Formula, Space group, System, Method, Result, experiment
CdMnTe2, P-3m1, "(11-20) surface, 8.5 Å film", DFT-PBE, surface energy per unit area 0.08 J/m², -
HfZrCN, R3m, "(11-20) face, 8.2-Å-thick slab", vdW-DF, work function 2.91 eV, -
TaMnSi4, C2/m, "(100) surface, 7.8 Å film", DFT-PBEsol, total magnetic moment per atom 0.24 Bohr magnetons per atom, -
SnC, P63mc, "In substituting for Sn (site 2 of 2), 1 in 16", DFT-PBEsol, lattice parameter a 3.554 angstrom; length of lattice vector c 11.65 angstrom; average distance from the dopant site to its 4 nearest neighbors 2.212 angstrom; volumetric strain based on volume per atom 0.172 %, -
M'-YTaO4, -, "(010) face, 5.5-Å-thick slab", DFT-PBE, mean NN distance 1.950 angstrom; film thickness (nucleus to nucleus) 4.571 angstrom; shortest interatomic distance 1.841 angstrom, -
A15 V3Ga, Pm-3n, "Hg substituting for Ga, 25% Hg", DFT-PBE, density of electronic states g(E) within roughly 0.4 eV on either side of the Fermi level 1.323 states/eV per atom; maximum local spin moment 0.000 μ_B, -
zinc-blende ScN, -, "(110) face, 8.6-Å-thick slab", DFT-PBE, calculated band-gap energy 1.38 eV, bulk ScN (Fm-3m): band gap 0.9 eV
Ta2NbC3, P-6m2, "neutral Nb vacancy, 36-atom host supercell, chemical potentials taken from the elemental phases", DFT-r2SCAN, formation energy 4.14 eV, -
orthorhombic MgGeN2, Pna21, -, DFT (LDA), lattice parameter a 5.466 angstrom; unit-cell parameter b 6.569 angstrom; length of lattice vector c 5.141 angstrom, "a = 5.502, b = 6.625, c = 5.184 Å (293 K, powder XRD, on the paper's own axes)"
RhCo, P-6m2, -, DFT (LDA), density of electronic states g(E) within roughly 0.4 eV on either side of the Fermi level 1.388 states/eV per atom; spin polarization near EF 1.72 %; maximum local spin moment 1.655 μ_B, -
Hg2ZnTe3, -, "(010) film, ~13 Å thick ({110} of the parent cubic lattice)", HSE06@PBE, EA 3.81 eV, -
zinc-blende GaN, -, "(110) face, 11.3-Å-thick slab", DFT-PBE, mean NN distance 1.933 angstrom; film thickness (nucleus to nucleus) 9.716 angstrom; shortest interatomic distance 1.862 angstrom, -
CoAl2, P-3m1, "Zn incorporated on the Co sublattice, 25% Zn-doped", DFT-PBE, lattice parameter a 2.770 angstrom; length of lattice vector c 13.14 angstrom; average distance from the dopant site to its 12 nearest neighbors 2.729 angstrom; volumetric strain based on volume per atom 2.989 %, -
defect chalcopyrite CdGa2Se4, -, -, DFT-PBE, bulk modulus B0 32 GPa, "bulk modulus 42 GPa (defect chalcopyrite, high-pressure X-ray diffraction)"
AuSbTe2, R3m, -, PBE+D3(BJ), lattice parameter a 4.147 angstrom; length of lattice vector c 21.38 angstrom, -
Ti2SiGe, P-6m2, -, DFT-PBEsol, cell volume per atom 16.9 Å3/atom, -